Computed values

r2SCAN+rVV10 predicts that NbPdS3 [C2/m] has an atomic volume of 19.9 Å³ per atom.
vdW-DF-cx predicts that trigonal SiTe2 (silicon ditelluride) [#164] has an atomic volume of 26.8 Å³ per atom.
r²SCAN predicts that rhombohedral CrTi2V2S6 [#148] has an atomic volume of 16.8 Å³ per atom.
r²SCAN predicts that tetragonal MgInSiN3 [#102] has an atomic volume of 12.6 Å³ per atom.
r²SCAN predicts that monoclinic PdNbO4 [#14] (no spin) has an atomic volume of 11.7 Å³ per atom.
r²SCAN predicts that monoclinic Y2Mn2Cm2O5Te2F2 [#5] has an atomic volume of 17.2 Å³ per atom.
r²SCAN gives rhombohedral CeTh2P2N2 [#166] an atomic volume of 21.1 Å³ per atom.
r²SCAN gives monoclinic CrNi2Ga2 [#10] an atomic volume of 13.7 Å³ per atom.
r²SCAN gives orthorhombic Ag4GaVO6 [#31] an atomic volume of 14.5 Å³ per atom.
r²SCAN gives monoclinic Cs3GeTeS3 [#12] an atomic volume of 42.1 Å³ per atom.
r2SCAN+rVV10 gives orthorhombic AlO(CO3) [#40] an atomic volume of 12.1 Å³ per atom.
r²SCAN gives tetragonal WO3 (tungsten(VI) oxide) [#99] an atomic volume of 13.9 Å³ per atom. In experiments on WO3 (P21/c), the volume is 13.22 Å³/atom (diffraction).
r²SCAN predicts that Cs3Fe2Br9 [R-3c] has an atomic volume of 34.0 Å³ per atom. As measured, Cs3Fe2Br9 (P63/mmc) has a volume of 32.70 Å³/atom (299 K, diffraction).
r2SCAN+rVV10 predicts that orthorhombic Mg4In14Sb17 [#44] has an atomic volume of 33.9 Å³ per atom.
r²SCAN gives tetragonal In4AlN5 [#119] an atomic volume of 14.6 Å³ per atom.
r²SCAN predicts that tetragonal Mn2GaGe [#107] has an atomic volume of 15.7 Å³ per atom.